PET-OMat-S (machine-learned potential) gives cubic perovskite SrNbO3 (Pm-3m) (at 5 GPa) an atomic volume of 13.3 Å³ per atom. Experiment gives SrNbO3 (Pnma) at ambient pressure a volume of 13.07 Å³/atom (diffraction).